Relaxed structures from a DFT study of interstitial Mn in MoSi2 (P6222)

They can include metastable forms and reference structures, such as a clean host or a free molecule. Learned potentials proposed many of the starting structures, and made any amorphous part.

A periodic cell (MnMo24Si48, charge -2, net moment 1 μB), relaxed in HSE06 with forces of up to 0.18 eV/Å left:
73
Lattice="0 -7.9397 -6.5772 0 -7.9397 6.5772 -9.1679 0 -6.5772" pbc="T T T"
Si -7.732 -8.586 -10.736
Si -7.97 -4.615 -8.773
Mo -7.984 -9.941 -8.709
Si -5.701 -8.578 -8.743
Si -8.061 -7.253 -8.735
Mo -5.694 -5.932 -8.737
Si -9.014 -14.348 -6.819
Si -6.827 -13.196 -6.589
Mo -4.582 -11.909 -6.564
Si -6.854 -10.613 -6.566
Si -4.594 -9.238 -6.588
Mo -2.377 -8.005 -6.639
Mo -6.881 -7.923 -6.567
Si -4.573 -6.655 -6.581
Si -9.165 -6.648 -6.566
Si -6.874 -5.253 -6.577
Mo -9.167 -3.988 -6.601
Si -6.882 -2.62 -6.572
Mo -4.582 -3.971 -6.545
Mn -0.002 -7.935 -5.456
Si -5.672 -15.179 -4.384
Si -5.742 -12.553 -4.361
Si -7.99 -11.281 -4.388
Si -3.43 -11.265 -4.364
Mo -5.727 -9.917 -4.397
Si -8.039 -8.593 -4.402
Si -3.501 -8.64 -4.381
Si -5.716 -7.279 -4.393
Mo -8.025 -5.941 -4.396
Mo -3.462 -5.949 -4.372
Si -1.128 -4.674 -4.402
Si -5.777 -4.592 -4.386
Si -8.042 -3.267 -4.403
Si -3.394 -3.346 -4.386
Mo -5.711 -1.988 -4.376
Mo -7.929 -13.85 -4.328
Mo -1.245 -9.966 -4.329
Si -1.443 -7.295 -4.157
Mo -1.164 -13.874 -2.252
Mo -8.011 -9.947 -2.25
Si -3.481 -15.238 -2.196
Si -3.429 -12.573 -2.171
Si -1.206 -11.267 -2.196
Si -5.745 -11.247 -2.172
Mo -3.481 -9.949 -2.16
Si -5.694 -8.583 -2.194
Si -1.112 -8.626 -2.156
Si -8.018 -7.313 -2.242
Si -3.473 -7.303 -2.167
Mo -5.698 -5.93 -2.229
Si -7.974 -4.596 -2.224
Si -3.439 -4.62 -2.192
Si -5.735 -3.322 -2.192
Si -1.2 -3.345 -2.226
Mo -3.477 -2.012 -2.231
Mo -1.19 -5.941 -2.13
Si -0.15 -1.528 -0.238
Mo -6.789 -7.875 -0.062
Si -2.284 -13.26 0.006
Mo 0 -11.89 -0.023
Si -2.293 -10.628 0.002
Si -4.595 -9.225 -0.005
Si -0.002 -9.232 0.011
Mo -2.285 -7.957 0.01
Si -4.574 -6.642 -0.011
Si -2.314 -5.265 0.011
Si -2.339 -2.682 -0.014
Mo -1.148 -9.935 2.181
Si -3.456 -8.599 2.184
Si -1.132 -7.287 2.174
Mo -3.447 -5.961 2.18
Si -1.181 -4.596 2.191
Si -1.157 -8.569 4.337

A periodic cell (MnMo24Si48, charge -3), relaxed in HSE06:
73
Lattice="0 -7.9397 -6.5772 0 -7.9397 6.5772 -9.1679 0 -6.5772" pbc="T T T"
Si -7.766 -8.61 -10.772
Si -7.962 -4.617 -8.771
Mo -7.987 -9.941 -8.714
Si -5.701 -8.584 -8.747
Si -8.055 -7.269 -8.749
Mo -5.682 -5.932 -8.732
Si -9.055 -14.335 -6.782
Mo -2.365 -8.026 -6.652
Si -6.836 -13.201 -6.596
Mo -4.583 -11.909 -6.561
Si -6.855 -10.612 -6.568
Si -4.587 -9.242 -6.587
Mo -6.881 -7.925 -6.568
Si -9.162 -6.652 -6.571
Si -4.561 -6.666 -6.581
Si -6.868 -5.259 -6.575
Mo -9.161 -4.007 -6.602
Si -6.877 -2.632 -6.571
Mo -4.583 -3.97 -6.534
Mn -0.002 -7.936 -5.479
Si -5.684 -15.186 -4.374
Si -5.74 -12.56 -4.36
Si -7.985 -11.29 -4.384
Si -3.433 -11.259 -4.363
Mo -5.729 -9.914 -4.398
Si -8.037 -8.591 -4.397
Si -3.487 -8.632 -4.372
Si -5.713 -7.276 -4.395
Mo -8.025 -5.944 -4.395
Mo -3.461 -5.945 -4.374
Si -1.134 -4.663 -4.404
Si -5.78 -4.59 -4.386
Si -8.036 -3.278 -4.405
Si -3.393 -3.347 -4.386
Mo -5.712 -1.993 -4.379
Mo -7.914 -13.861 -4.313
Mo -1.26 -9.957 -4.314
Si -1.408 -7.268 -4.194
Si -3.48 -15.244 -2.195
Mo -1.169 -13.872 -2.248
Si -3.434 -12.573 -2.172
Si -1.213 -11.264 -2.193
Si -5.74 -11.247 -2.173
Mo -8.005 -9.949 -2.247
Mo -3.493 -9.95 -2.155
Si -5.695 -8.576 -2.194
Si -1.118 -8.61 -2.171
Si -8.034 -7.303 -2.222
Si -3.473 -7.297 -2.171
Mo -5.691 -5.921 -2.236
Si -7.977 -4.594 -2.221
Si -3.441 -4.621 -2.195
Si -5.732 -3.321 -2.195
Si -1.197 -3.347 -2.223
Mo -3.483 -2.02 -2.237
Mo -1.186 -5.942 -2.136
Si -0.112 -1.542 -0.201
Mo -6.8 -7.855 -0.075
Si -2.291 -13.248 0.007
Mo -0.006 -11.871 -0.024
Si -2.3 -10.621 0.003
Si -4.607 -9.214 -0.004
Si -0.006 -9.227 0.005
Mo -2.286 -7.954 0.009
Si -4.582 -6.638 -0.01
Si -2.313 -5.266 0.01
Si -2.332 -2.678 -0.021
Mo -1.147 -9.932 2.183
Si -3.459 -8.602 2.183
Si -1.133 -7.289 2.179
Mo -3.445 -5.964 2.179
Si -1.185 -4.587 2.194
Si -1.14 -8.581 4.356

A periodic cell (MnMo24Si48, charge +3), relaxed in HSE06 with forces of up to 0.21 eV/Å left:
73
Lattice="0 -7.9397 -6.5772 0 -7.9397 6.5772 -9.1679 0 -6.5772" pbc="T T T"
Si -8.1 -8.612 -10.97
Mo -5.731 -5.955 -8.88
Mo -8.024 -9.921 -8.795
Si -8.057 -7.293 -8.797
Si -8.013 -4.597 -8.792
Si -5.698 -8.668 -8.673
Si -7.165 -13.109 -6.741
Mo -4.549 -11.843 -6.554
Si -6.87 -10.566 -6.569
Si -9.157 -9.245 -6.583
Si -4.565 -9.238 -6.561
Mo -6.869 -7.913 -6.599
Mo -2.311 -7.929 -6.568
Si -9.144 -6.646 -6.589
Si -4.576 -6.628 -6.602
Si -6.882 -5.283 -6.601
Mo -9.148 -3.981 -6.567
Mo -4.59 -3.996 -6.596
Si -6.893 -2.673 -6.56
Mn -5.721 -13.889 -5.444
Mo -8.105 -13.895 -4.402
Si -8.072 -11.227 -4.388
Si -3.362 -11.238 -4.394
Mo -1.146 -9.925 -4.401
Mo -5.76 -9.849 -4.372
Si -8.04 -8.584 -4.376
Si -3.462 -8.586 -4.403
Si -5.727 -7.258 -4.374
Si -1.139 -7.277 -4.386
Mo -8.001 -5.969 -4.372
Mo -3.459 -5.941 -4.376
Si -5.734 -4.65 -4.371
Si -1.184 -4.625 -4.381
Si -8 -3.325 -4.404
Si -3.421 -3.325 -4.376
Mo -5.702 -2.058 -4.371
Si -5.751 -15.552 -4.203
Si -5.723 -12.233 -4.198
Si -3.397 -7.32 -2.281
Si -8.066 -4.588 -2.277
Si -3.451 -15.25 -2.22
Mo -1.135 -13.896 -2.184
Si -3.409 -12.561 -2.221
Si -1.19 -11.247 -2.204
Mo -8.04 -9.93 -2.191
Mo -3.44 -9.932 -2.217
Si -5.698 -8.577 -2.159
Si -1.106 -8.605 -2.204
Si -8.063 -7.302 -2.161
Mo -1.16 -5.954 -2.185
Si -3.402 -4.61 -2.162
Si -5.766 -3.334 -2.158
Si -1.156 -3.317 -2.196
Mo -3.42 -1.982 -2.192
Si -5.762 -11.182 -2.094
Mo -5.731 -5.957 -2.094
Si -4.298 -6.756 -0.166
Si -0.057 -14.606 -0.002
Si -2.315 -13.201 -0.013
Mo -0.042 -11.86 -0.017
Si -2.3 -10.606 -0.005
Si -4.589 -9.287 0.009
Mo -6.908 -8.004 0.025
Mo -2.248 -7.989 -0.018
Si -2.239 -5.244 -0.002
Si -2.287 -2.663 -0.016
Si -0.003 -1.307 -0.015
Mo -1.145 -9.925 2.184
Si -3.391 -8.623 2.191
Si -1.109 -7.284 2.196
Mo -3.353 -5.958 2.171
Si -1.154 -4.635 2.192
Si -1.139 -8.594 4.381

A periodic cell (MnMo24Si48, charge +3, net moment 2 μB), relaxed in HSE06 with forces of up to 0.16 eV/Å left:
73
Lattice="0 -7.9397 -6.5772 0 -7.9397 6.5772 -9.1679 0 -6.5772" pbc="T T T"
Si -8.088 -8.598 -10.97
Mo -8.027 -9.923 -8.8
Si -8.044 -7.284 -8.787
Mo -5.731 -5.956 -8.793
Si -8.005 -4.602 -8.781
Si -5.697 -8.676 -8.65
Si -7.146 -13.087 -6.798
Mo -4.564 -11.84 -6.562
Si -6.867 -10.563 -6.568
Si -9.151 -9.246 -6.586
Si -4.571 -9.245 -6.553
Mo -6.873 -7.93 -6.582
Mo -2.302 -7.937 -6.567
Si -9.144 -6.644 -6.587
Si -4.576 -6.632 -6.59
Si -6.883 -5.28 -6.59
Mo -9.156 -3.973 -6.567
Mo -4.583 -3.98 -6.581
Si -6.889 -2.664 -6.552
Mn -5.722 -13.888 -5.447
Mo -8.098 -13.879 -4.398
Si -3.374 -11.251 -4.395
Si -8.062 -11.23 -4.391
Mo -5.76 -9.851 -4.362
Mo -1.145 -9.924 -4.399
Si -8.038 -8.582 -4.375
Si -3.463 -8.59 -4.41
Si -5.731 -7.258 -4.383
Si -1.136 -7.277 -4.388
Mo -8.018 -5.963 -4.388
Mo -3.443 -5.946 -4.39
Si -5.732 -4.651 -4.38
Si -1.174 -4.619 -4.385
Si -7.997 -3.318 -4.41
Si -3.422 -3.327 -4.376
Mo -5.703 -2.056 -4.359
Si -5.734 -15.547 -4.148
Si -5.741 -12.238 -4.144
Si -3.392 -7.327 -2.305
Si -8.072 -4.584 -2.302
Si -3.458 -15.249 -2.206
Mo -1.143 -13.896 -2.183
Si -3.421 -12.57 -2.212
Si -1.197 -11.253 -2.206
Mo -8.043 -9.923 -2.19
Mo -3.438 -9.93 -2.224
Si -5.696 -8.568 -2.17
Si -1.1 -8.597 -2.205
Si -8.055 -7.293 -2.175
Mo -5.731 -5.957 -2.17
Mo -1.152 -5.955 -2.183
Si -3.41 -4.62 -2.175
Si -5.77 -3.343 -2.168
Si -1.161 -3.32 -2.197
Mo -3.419 -1.988 -2.191
Si -5.765 -11.173 -2.071
Si -4.317 -6.777 -0.222
Si -0.035 -14.607 0.004
Si -2.313 -13.206 -0.011
Mo -0.04 -11.861 -0.024
Si -2.305 -10.603 -0.008
Si -4.592 -9.289 0.011
Mo -6.891 -8.008 0.017
Mo -2.249 -7.99 -0.024
Si -2.257 -5.245 0.002
Si -2.288 -2.664 -0.013
Si 0 -1.306 -0.012
Mo -1.145 -9.924 2.181
Si -3.4 -8.616 2.189
Si -1.118 -7.291 2.192
Mo -3.362 -5.972 2.177
Si -1.158 -4.635 2.189
Si -1.135 -8.589 4.381

A periodic cell (MnMo24Si48, charge +1), relaxed in HSE06 with forces of up to 0.25 eV/Å left:
73
Lattice="0 -7.9397 -6.5772 0 -7.9397 6.5772 -9.1679 0 -6.5772" pbc="T T T"
Si -8.044 -8.61 -10.942
Si -7.99 -4.636 -8.752
Mo -8.024 -9.94 -8.745
Si -5.716 -8.587 -8.744
Si -8.03 -7.286 -8.745
Mo -5.741 -5.964 -8.742
Si -6.906 -13.221 -6.556
Si -4.634 -9.274 -6.597
Mo -6.866 -7.954 -6.552
Si -9.141 -6.655 -6.555
Si -6.876 -5.28 -6.551
Si -6.864 -2.677 -6.559
Mo -4.61 -11.889 -6.54
Si -6.878 -10.619 -6.539
Si -9.166 -9.256 -6.538
Mo -2.293 -7.939 -6.55
Si -4.585 -6.65 -6.539
Mo -9.164 -3.973 -6.55
Mo -4.583 -3.997 -6.549
Si -3.467 -8.727 -4.519
Si -3.416 -3.209 -4.517
Mo -8.017 -13.909 -4.379
Si -5.761 -12.572 -4.373
Si -8.013 -11.268 -4.359
Si -3.412 -11.313 -4.374
Mo -5.752 -9.94 -4.363
Mo -1.141 -9.945 -4.368
Si -8.034 -8.606 -4.355
Si -1.129 -7.318 -4.364
Mo -8.033 -5.965 -4.383
Si -5.751 -4.621 -4.361
Si -8.002 -3.326 -4.368
Mo -5.737 -1.99 -4.368
Si -5.757 -15.248 -4.315
Si -5.728 -7.326 -4.343
Mo -3.439 -5.969 -4.332
Si -1.153 -4.606 -4.344
Si -3.35 -7.689 -2.47
Si -3.496 -4.25 -2.461
Si -3.463 -15.213 -2.161
Mo -1.139 -13.912 -2.164
Si -3.419 -12.604 -2.159
Si -5.763 -11.283 -2.176
Si -1.165 -11.293 -2.169
Mo -3.446 -10.017 -2.189
Mo -8.024 -9.939 -2.168
Si -5.747 -8.621 -2.169
Si -1.044 -8.637 -2.162
Si -8.059 -7.3 -2.175
Mo -5.811 -5.957 -2.194
Mo -1.076 -5.979 -2.194
Si -8.022 -4.649 -2.168
Si -5.83 -3.307 -2.165
Si -1.126 -3.311 -2.169
Mo -3.433 -1.922 -2.189
Mn -3.456 -5.975 -1.43
Si 0 -14.595 0.027
Si -2.292 -13.225 0.037
Mo -0.01 -11.921 0.028
Si -2.244 -10.603 -0.018
Si -4.583 -9.244 -0.005
Mo -6.883 -7.961 0.028
Mo -2.266 -7.985 0.034
Si -2.292 -2.691 -0.002
Si -0.012 -1.319 0.018
Si -4.703 -6.658 0.172
Si -2.183 -5.279 0.16
Mo -1.13 -9.932 2.214
Si -3.466 -8.562 2.203
Si -1.118 -7.303 2.204
Mo -3.439 -5.967 2.253
Si -1.124 -4.63 2.259
Si -1.12 -8.592 4.402

A periodic cell (MnMo24Si48, charge +1, net moment 2 μB), relaxed in HSE06 with forces of up to 0.11 eV/Å left:
73
Lattice="0 -7.9397 -6.5772 0 -7.9397 6.5772 -9.1679 0 -6.5772" pbc="T T T"
Si -8.056 -8.611 -10.938
Si -7.995 -4.632 -8.759
Mo -8.025 -9.939 -8.745
Si -5.711 -8.595 -8.737
Si -8.032 -7.291 -8.749
Mo -5.735 -5.962 -8.748
Si -9.166 -14.599 -6.557
Si -6.902 -13.217 -6.565
Mo -4.598 -11.872 -6.556
Si -6.875 -10.621 -6.551
Si -4.623 -9.27 -6.594
Mo -6.865 -7.95 -6.558
Si -9.143 -6.659 -6.564
Si -6.878 -5.278 -6.557
Si -6.863 -2.676 -6.558
Mo -2.29 -7.935 -6.544
Si -4.583 -6.648 -6.537
Mo -9.144 -3.952 -6.54
Mo -4.585 -4.001 -6.543
Si -3.462 -8.726 -4.507
Si -3.421 -3.205 -4.512
Mo -8.013 -13.912 -4.386
Si -5.754 -12.575 -4.385
Si -8.01 -11.27 -4.37
Si -3.414 -11.312 -4.383
Mo -5.755 -9.945 -4.373
Mo -1.147 -9.938 -4.358
Si -8.038 -8.605 -4.367
Si -5.729 -7.332 -4.351
Si -1.123 -7.301 -4.355
Mo -8.037 -5.961 -4.387
Si -5.756 -4.635 -4.353
Si -1.152 -4.603 -4.352
Si -7.991 -3.326 -4.363
Mo -5.732 -1.996 -4.357
Si -5.778 -15.259 -4.297
Mo -3.439 -5.968 -4.33
Si -3.396 -4.247 -2.452
Si -3.456 -7.685 -2.445
Si -3.461 -15.206 -2.167
Mo -1.146 -13.914 -2.17
Si -3.422 -12.609 -2.166
Si -5.759 -11.287 -2.183
Si -1.171 -11.283 -2.163
Mo -3.461 -10.032 -2.195
Mo -8.024 -9.939 -2.179
Si -5.769 -8.632 -2.174
Si -1.073 -8.608 -2.162
Si -8.054 -7.306 -2.182
Mo -5.832 -6 -2.193
Mo -1.057 -5.94 -2.193
Si -8.019 -4.646 -2.171
Si -5.804 -3.333 -2.164
Si -1.104 -3.301 -2.174
Mo -3.421 -1.905 -2.195
Mn -3.453 -5.963 -1.352
Si -2.293 -13.228 0.039
Mo -0.011 -11.925 0.02
Si -2.252 -10.606 -0.018
Si -4.59 -9.278 -0.002
Si -0.001 -9.257 0.027
Mo -6.901 -7.986 0.038
Mo -2.279 -8.002 0.022
Si -2.285 -2.66 0
Si -0.013 -1.321 0.019
Si -4.738 -6.748 0.192
Si -2.14 -5.199 0.187
Mo -1.125 -9.928 2.204
Si -3.466 -8.563 2.196
Si -1.124 -7.299 2.192
Mo -3.44 -5.967 2.225
Si -1.103 -4.618 2.279
Si -1.124 -8.59 4.395

A periodic cell (MnMo24Si48, charge -1), relaxed in HSE06 with forces of up to 0.22 eV/Å left:
73
Lattice="0 -7.9397 -6.5772 0 -7.9397 6.5772 -9.1679 0 -6.5772" pbc="T T T"
Mn -9.165 -7.93 -11.887
Si -7.66 -8.663 -10.755
Mo -5.726 -5.947 -8.761
Si -7.988 -4.615 -8.782
Mo -7.982 -9.946 -8.716
Si -5.702 -8.585 -8.742
Si -8.07 -7.269 -8.744
Si -9.035 -14.412 -6.787
Si -6.838 -13.203 -6.59
Mo -9.162 -11.904 -6.593
Mo -4.584 -11.909 -6.564
Si -6.854 -10.619 -6.565
Si -4.601 -9.242 -6.592
Mo -2.388 -7.994 -6.629
Mo -6.884 -7.932 -6.57
Si -4.589 -6.651 -6.589
Si -9.165 -6.643 -6.567
Si -6.883 -5.255 -6.586
Mo -4.584 -3.972 -6.569
Si -6.874 -2.632 -6.577
Si -5.65 -15.18 -4.407
Mo -7.968 -13.857 -4.364
Si -5.752 -12.555 -4.374
Si -7.997 -11.265 -4.384
Si -3.421 -11.263 -4.375
Mo -1.211 -9.957 -4.359
Mo -5.734 -9.918 -4.391
Si -8.042 -8.594 -4.398
Si -3.519 -8.64 -4.4
Si -5.725 -7.281 -4.396
Mo -8.024 -5.944 -4.393
Mo -3.482 -5.933 -4.378
Si -5.773 -4.602 -4.391
Si -1.147 -4.642 -4.399
Si -8.025 -3.3 -4.403
Si -3.398 -3.338 -4.39
Mo -5.687 -2.009 -4.382
Si -1.51 -7.223 -4.176
Si -3.482 -15.238 -2.198
Mo -1.155 -13.888 -2.232
Si -3.425 -12.572 -2.18
Si -1.19 -11.265 -2.205
Si -5.75 -11.249 -2.18
Mo -8.018 -9.932 -2.23
Mo -3.454 -9.937 -2.179
Si -5.693 -8.583 -2.195
Si -1.107 -8.612 -2.166
Si -8.012 -7.311 -2.235
Si -3.472 -7.298 -2.166
Mo -5.703 -5.936 -2.222
Si -7.975 -4.608 -2.214
Si -3.441 -4.611 -2.189
Si -5.733 -3.331 -2.19
Si -1.199 -3.333 -2.213
Mo -3.471 -2.005 -2.222
Mo -1.192 -5.936 -2.137
Si -0.13 -1.461 -0.203
Mo -6.776 -7.883 -0.054
Si -2.294 -13.248 -0.001
Si -2.286 -10.626 -0.006
Si -4.58 -9.228 -0.012
Si -0.003 -9.236 0.009
Mo -2.284 -7.947 0.008
Si -4.566 -6.636 -0.016
Si -2.314 -5.259 0.013
Mo -0.005 -3.973 -0.016
Si -2.33 -2.674 -0.012
Mo -1.146 -9.935 2.185
Si -3.445 -8.599 2.182
Si -1.128 -7.287 2.178
Mo -3.438 -5.962 2.187
Si -1.173 -4.611 2.194
Si -1.161 -8.571 4.344

A periodic cell (MnMo24Si48, charge -1, net moment 2 μB), relaxed in HSE06 with forces of up to 0.18 eV/Å left:
73
Lattice="0 -7.9397 -6.5772 0 -7.9397 6.5772 -9.1679 0 -6.5772" pbc="T T T"
Si -7.693 -8.618 -10.733
Si -7.965 -4.612 -8.766
Mo -7.992 -9.943 -8.708
Si -5.697 -8.579 -8.74
Si -8.064 -7.266 -8.739
Mo -5.698 -5.935 -8.746
Si -9.033 -14.329 -6.821
Si -6.833 -13.199 -6.589
Mo -4.584 -11.909 -6.566
Si -6.854 -10.615 -6.565
Si -4.591 -9.238 -6.588
Mo -2.359 -7.986 -6.642
Mo -6.878 -7.925 -6.57
Si -9.161 -6.65 -6.565
Si -4.575 -6.652 -6.584
Si -6.871 -5.26 -6.576
Si -6.874 -2.633 -6.572
Mo -4.583 -3.971 -6.547
Mn -0.002 -7.936 -5.431
Si -5.67 -15.175 -4.384
Si -5.744 -12.554 -4.362
Si -7.992 -11.281 -4.388
Si -3.428 -11.265 -4.366
Mo -5.727 -9.916 -4.398
Si -8.036 -8.595 -4.406
Si -3.503 -8.643 -4.382
Si -5.72 -7.277 -4.395
Mo -8.027 -5.942 -4.395
Mo -3.472 -5.942 -4.374
Si -1.129 -4.664 -4.397
Si -5.777 -4.595 -4.386
Si -8.041 -3.278 -4.399
Si -3.393 -3.344 -4.386
Mo -5.701 -1.996 -4.378
Mo -7.953 -13.856 -4.322
Mo -1.222 -9.96 -4.324
Si -1.482 -7.265 -4.154
Mo -1.168 -13.877 -2.257
Mo -8.005 -9.944 -2.254
Si -3.478 -15.236 -2.204
Si -3.436 -12.575 -2.175
Si -1.21 -11.268 -2.19
Si -5.738 -11.245 -2.176
Mo -3.476 -9.946 -2.168
Si -5.697 -8.584 -2.202
Si -1.11 -8.614 -2.158
Si -8.022 -7.312 -2.241
Si -3.477 -7.302 -2.164
Mo -5.702 -5.931 -2.227
Si -7.974 -4.6 -2.224
Si -3.442 -4.618 -2.188
Si -5.732 -3.323 -2.189
Si -1.2 -3.341 -2.226
Mo -3.471 -2.009 -2.228
Mo -1.183 -5.938 -2.13
Si -0.132 -1.548 -0.24
Mo -6.808 -7.893 -0.064
Si -2.293 -13.247 0.006
Mo 0 -11.887 -0.019
Si -2.296 -10.621 0.003
Si -4.593 -9.227 -0.007
Si -0.006 -9.229 0.012
Mo -2.289 -7.954 0.008
Si -4.577 -6.642 -0.011
Si -2.314 -5.264 0.012
Mo 0.001 -3.992 -0.02
Si -2.334 -2.68 -0.014
Mo -1.145 -9.935 2.182
Si -3.451 -8.601 2.183
Si -1.134 -7.286 2.17
Mo -3.447 -5.961 2.179
Si -1.179 -4.597 2.19
Si -1.151 -8.57 4.337

A periodic cell (MnMo24Si48, charge -3), relaxed in HSE06 with forces of up to 0.12 eV/Å left:
73
Lattice="0 -7.9397 -6.5772 0 -7.9397 6.5772 -9.1679 0 -6.5772" pbc="T T T"
Si -7.753 -8.572 -10.726
Si -7.974 -4.595 -8.754
Mo -7.99 -9.939 -8.707
Si -5.702 -8.58 -8.741
Si -8.057 -7.24 -8.723
Mo -5.702 -5.926 -8.731
Si -9.01 -14.339 -6.821
Si -6.823 -13.195 -6.592
Mo -9.163 -11.888 -6.595
Mo -4.588 -11.918 -6.565
Si -6.851 -10.615 -6.568
Si -4.584 -9.242 -6.591
Mo -2.373 -8.006 -6.647
Mo -6.88 -7.924 -6.565
Si -4.571 -6.655 -6.581
Si -6.886 -5.248 -6.567
Si -6.899 -2.615 -6.582
Mo -4.589 -3.969 -6.539
Mn -0.001 -7.958 -5.494
Si -5.68 -15.179 -4.384
Si -5.739 -12.558 -4.355
Si -7.978 -11.278 -4.388
Si -3.435 -11.264 -4.364
Mo -5.697 -9.925 -4.415
Si -8.023 -8.582 -4.41
Si -3.488 -8.643 -4.386
Si -5.706 -7.281 -4.393
Mo -8.007 -5.953 -4.383
Mo -3.448 -5.955 -4.383
Si -1.129 -4.67 -4.398
Si -5.775 -4.593 -4.385
Si -8.042 -3.265 -4.399
Si -3.393 -3.346 -4.385
Mo -5.723 -1.979 -4.383
Mo -7.935 -13.852 -4.325
Mo -1.248 -9.967 -4.318
Si -1.417 -7.309 -4.159
Mo -1.17 -13.865 -2.253
Mo -8.009 -9.888 -2.31
Si -3.482 -15.24 -2.195
Si -3.436 -12.573 -2.169
Si -1.211 -11.271 -2.193
Si -5.753 -11.237 -2.178
Mo -3.481 -9.947 -2.155
Si -5.692 -8.578 -2.205
Si -8.027 -7.311 -2.248
Si -3.47 -7.301 -2.171
Mo -5.686 -5.924 -2.23
Si -7.971 -4.597 -2.227
Si -3.435 -4.623 -2.193
Si -5.731 -3.319 -2.195
Si -1.179 -3.334 -2.209
Mo -3.48 -2.014 -2.234
Si -1.115 -8.627 -2.15
Mo -1.183 -5.94 -2.137
Si -0.152 -1.576 -0.263
Mo -6.796 -7.874 -0.066
Si -2.284 -13.266 0.005
Si -2.296 -10.628 0.005
Si -4.602 -9.225 -0.008
Si -0.001 -9.227 0.014
Mo -2.288 -7.956 0.014
Si -4.575 -6.641 -0.013
Si -0.001 -6.649 0.021
Si -2.322 -5.267 0.015
Mo -0.058 -4.021 0.048
Si -2.338 -2.696 -0.014
Mo -1.151 -9.935 2.175
Si -3.459 -8.602 2.185
Si -1.131 -7.286 2.175
Mo -3.453 -5.968 2.186
Si -1.188 -4.606 2.198
Si -1.128 -8.568 4.333

A periodic cell (MnMo24Si48, charge +1, net moment 4 μB), relaxed in DD-RSH-CAM with forces of up to 0.16 eV/Å left:
73
Lattice="0 -7.9397 -6.5772 0 -7.9397 6.5772 -9.1679 0 -6.5772" pbc="T T T"
Si -8.074 -8.615 -10.94
Mo -8.027 -9.938 -8.757
Si -8.041 -7.29 -8.755
Mo -5.73 -5.959 -8.757
Si -7.996 -4.634 -8.762
Si -5.713 -8.616 -8.727
Si -6.904 -13.206 -6.575
Mo -4.6 -11.835 -6.57
Si -6.873 -10.614 -6.564
Si -4.616 -9.265 -6.596
Mo -6.864 -7.948 -6.565
Mo -2.289 -7.942 -6.558
Si -9.134 -6.672 -6.575
Si -4.577 -6.65 -6.556
Si -6.873 -5.275 -6.561
Mo -4.587 -3.993 -6.559
Si -6.856 -2.674 -6.567
Mo -9.119 -3.929 -6.539
Si -3.458 -8.712 -4.498
Si -3.427 -3.219 -4.502
Mo -8.018 -13.908 -4.392
Si -5.747 -12.58 -4.396
Si -8.012 -11.269 -4.379
Si -3.416 -11.295 -4.389
Mo -5.751 -9.938 -4.38
Mo -1.148 -9.931 -4.356
Si -8.034 -8.606 -4.376
Si -5.729 -7.32 -4.364
Si -1.143 -7.286 -4.359
Mo -8.033 -5.967 -4.394
Mo -3.44 -5.969 -4.363
Si -5.737 -4.65 -4.354
Si -1.152 -4.613 -4.365
Si -7.975 -3.324 -4.363
Mo -5.732 -2.002 -4.354
Si -5.821 -15.283 -4.25
Si -3.484 -7.62 -2.442
Si -3.353 -4.312 -2.449
Si -3.46 -15.212 -2.185
Mo -1.152 -13.916 -2.181
Si -3.423 -12.603 -2.184
Si -5.758 -11.284 -2.197
Si -1.169 -11.263 -2.153
Mo -3.462 -10.014 -2.206
Mo -8.026 -9.94 -2.192
Si -5.769 -8.637 -2.181
Si -1.092 -8.601 -2.171
Si -8.054 -7.303 -2.185
Mo -5.831 -6.009 -2.181
Mo -1.061 -5.928 -2.181
Si -8.01 -4.648 -2.175
Si -5.785 -3.343 -2.173
Si -1.103 -3.292 -2.18
Mo -3.418 -1.922 -2.206
Mn -3.463 -5.956 -1.107
Si -0.002 -14.6 0.015
Si -2.3 -13.227 0.02
Mo -0.012 -11.927 0.012
Si -2.259 -10.612 -0.019
Si -4.592 -9.319 -0.005
Si -0.003 -9.26 0.015
Mo -6.927 -8.008 0.041
Mo -2.28 -8.03 0.008
Si -2.284 -2.628 -0.003
Si -0.022 -1.321 0.01
Si -4.826 -6.849 0.27
Si -2.036 -5.125 0.257
Mo -1.13 -9.933 2.194
Si -3.465 -8.579 2.19
Si -1.13 -7.293 2.183
Mo -3.441 -5.966 2.183
Si -1.066 -4.591 2.321
Si -1.127 -8.592 4.382
